[PBE] Cr1 N2 W1 (space group Pmm2), ε_[010] = -2%, uniaxial: cell volume per atom = 9 Å3/atom
[PBEsol] O8 Si3 Sn1 (space group C2/m): ΔEf = -2.5 eV per atom
[r2SCAN] Pd4Se3S5 (space group R3), +0.8% biaxial strain in the (0001) plane: cell volume per atom = 19 Å3/atom
[LDA] wurtzite ZnO, uniaxially strained by +2% along [1-100], zero transverse strain (remark: without LO-TO splitting): top zone-centre optical mode = 537 cm^-1 [expt.: ZnO (P63mc): highest zone-centre phonon 552 cm⁻¹ (the silent B1 mode, at 10 K, by inelastic neutron scattering, on a single crystal)]
[MACE-MPA-0 (machine-learned potential)] rock salt BaTe: B0 = 31 GPa [expt.: bulk modulus 34.1 GPa (298 K, isothermal)]
[PBEsol] Ge1 Mg1 O5 Ti1 (space group Amm2), under biaxial strain of +2.4% in the (010) plane, other dimensions fixed: average electron effective mass = 0.98 m_e
[SevenNet-l3i5 (machine-learned potential)] Ge1 N2 Ti1 (space group R-3m): ΔEf = -0.4 eV per atom
[PBEsol] Al1 Cl3, 2D sheet, biaxially strained in plane by +2%: softest optical mode frequency at q = 0 (negative if unstable) = 105.6 cm^-1